Computed values

| Compound | Symmetry | System | Method | Calculated lowest direct band-gap energy E_dir [eV] | experiment |
|---|---|---|---|---|---|
| ordered W0.5Mo0.5O3 | - | two-dimensional structure, in-plane strain: +2%, biaxial | r²SCAN | 2.901 | - |
| ordered Hf1.5Zr1.5N2O3 | Cm, monoclinic | - | RPBE | 3.068 | - |
| InGa3PAs3 | Pmm2 | - | GGA-PBE | 0.181 | - |
| HfZr2SnSe8 | I-4 | - | GGA-PBE | 0.638 | - |
| MgSiNSb | P3m1, trigonal | - | GW (G0W0@PBE) | 0.797 | - |
| ordered GaSe0.75S0.25 | P3m1, trigonal | - | r2SCAN+D4 | 1.377 | - |
| HfSSe | R3m | +2% uniaxial strain along [1-100], other dimensions held | r2SCAN+D3(BJ)-ATM | 0.649 | - |
| Na2ZnBr4 | Pnma | -2.25% biaxial strain in the (001) plane, other dimensions held | r²SCAN | 4.500 | - |
| 3C-SiC | F-43m | - | GGA-PBE | 4.527 | smallest direct gap = 5.8 eV (3C, X5v-X1c critical point transition, assigned with band calculation, reflectivity) |
| CdS | F-43m | on the lattice of CdSe | PBE0 | 2.280 | unstrained CdS (zincblende, F-43m): band gap = 2.4 eV (300 K, direct) |
| AlSb | F-43m | +3% biaxial strain in the (001) plane, other dimensions held | HSE06@PBE | 1.533 | unstrained AlSb (zincblende, F-43m): smallest direct gap = 2.22 eV (298 K, electroreflectance) |
| anatase HfO2 | I41/amd | - | vdW-DF | 4.578 | HfO2 (monoclinic, P21/c): smallest direct gap = 5.61 eV (powder, 300 K, diffuse reflectance) |
| ordered In0.5Al1.5O3 | Cm, monoclinic | (100) plane strained biaxially by -0.75% | GGA-PBEsol | 3.478 | - |
| tetragonal PbTiO3 | P4mm | - | GW (G0W0@PBE) | 4.590 | - |
| BiIn2GaSe6 | R3 | +3.6% shear strain between [11-20] and [0001] | PBE0@PBE | 2.117 | - |
| ordered Ge0.25Si0.75O2 | P2/m, monoclinic | in the unit cell of SnSi3O8 | r2SCAN0 | 5.711 | - |